DFT results

Task: estimate the EAM (force field) result for hcp Mg in P63/mmc (+2% biaxial strain in the (0001) plane).
Answer: mean atomic volume 23.4 Å^3/atom
Measurements on unstrained Mg (P63/mmc) find a volume of 23.79 Å³/atom (diffraction).

Q: What does DFT (PBEsol) give for CaHfAs₂ in R3̄m, #166?
A: The mean atomic volume is 22.0 Å^3/atom.

Q: What does DFT (PBE) give for SrNi₆B₄ in P3̄m1, #164?
A: The mean atomic volume is 12.2 Å^3/atom.

Q: What does r2SCAN meta-GGA give for SnSiGe₂ in Cm, #8 ((001) biaxial strain, ε = -1%)?
A: The mean atomic volume is 24.4 Å^3/atom.

Task: estimate the DFT (PBE) result for HfSnO₄ in P2₁/c, #14.
Answer: mean atomic volume 12.7 Å^3/atom

Q: What does rSCAN give for Al₄Bi₂AsSb in P4̄2m, #111?
A: The mean atomic volume is 29.1 Å^3/atom.

Task: estimate the PBE+D3 result for Pb₂Si₂CGe₃ in Pm, #6.
Answer: mean atomic volume 23.5 Å^3/atom

Task: estimate the PET-OMAD-S (machine-learned potential) result for Zn₅In in R32, #155.
Answer: mean atomic volume 16.6 Å^3/atom